Computed values

Sc2SbS (C2/m) by PET-MAD-S 1.6 (machine-learned potential) → highest zone-centre vibration of the computed cell 279.5 cm⁻¹
TiInSeS (R3m) by SevenNet-0 (machine-learned potential) → formation energy -0.96 eV/atom
CsNaHgSe2 (I-4m2) by MS1 → hole mass (harmonic mean over directions) 0.473 m_e
anatase-type TaNO, -1.5% (001) biaxial strain by r²SCAN → lattice constant a 3.849 Å, lattice constant c 10.51 Å, density 9.003 g/cm³, mean distance to the nearest neighbour 1.950 Å, shortest distance from N to its first shell of neighbours 1.960 Å, longest distance from N to its first shell of neighbours 2.037 Å
Y4AsP2Te (Cmmm), using the Sc4AsP2Te cell parameters by r²SCAN → lowest optical phonon at the zone centre (negative if imaginary) 101.1 cm⁻¹
Cr2In (I4/mmm) by r²SCAN (remark: without LO-TO splitting) → highest zone-center phonon frequency 357 cm-1
lithium aluminum diselenide (R-3m) by GGA-PBEsol → hole mass (harmonic mean over directions) 0.484 m_e, shear modulus (Hill average) 38.83 GPa, Young's modulus (Hill average) 93.72 GPa, elastic constant C11 134.6 GPa, elastic constant C12 32.74 GPa
RaSr2S3 (P-3m1) by HSE06 → calculated band gap 3.28 eV
FePtNi2 (F222) by LDA → net magnetic moment 1.09 μB/atom
MgLa2Y (P4mm), -1.6% (001) biaxial strain by HSE06 → density of states within about 0.2 eV of the Fermi level 1.025 states/eV per atom, mean Fermi velocity 2.918 10⁵ m/s, energy relative to the unstrained cell 2.376 meV/atom, mean in-plane stress, positive in tension -0.606 GPa
BaPbSe2 (P63/mmc), on the lattice of BaCaSe2 by r²SCAN → calculated smallest direct gap 1.677 eV
rock-salt yttrium monoselenide by GGA-PBEsol → density of states within about 0.4 eV of the Fermi level 0.445 states/eV per atom, highest zone-centre vibration of the computed cell 213.4 cm⁻¹
Ni2WCu (P4/mmm) by PET-OMAD-S (machine-learned potential) (remark: without LO-TO splitting) → highest zone-center phonon frequency 266 cm-1
Ti3MnFe2 (P4/mmm), pressurized to 2 GPa by LDA → net magnetic moment 0.00 μB/atom
MoNi2Ga (P4/mmm) by GGA-PBEsol → density of states within about 0.2 eV of the Fermi level 0.847 states/eV per atom, shear modulus (Hill average) 90.48 GPa, Young's modulus (Hill average) 238.4 GPa, elastic constant C11 336.7 GPa, elastic constant C12 142.2 GPa, elastic constant C13 185.3 GPa
anatase-type zirconium oxide, -1.2% (110) biaxial strain by r²SCAN (remark: without LO-TO splitting) → highest zone-center phonon frequency 627 cm-1; vs lab value: unstrained ZrO2 (monoclinic, P21/c): highest zone-centre phonon 753 cm⁻¹ (powder, Raman spectroscopy)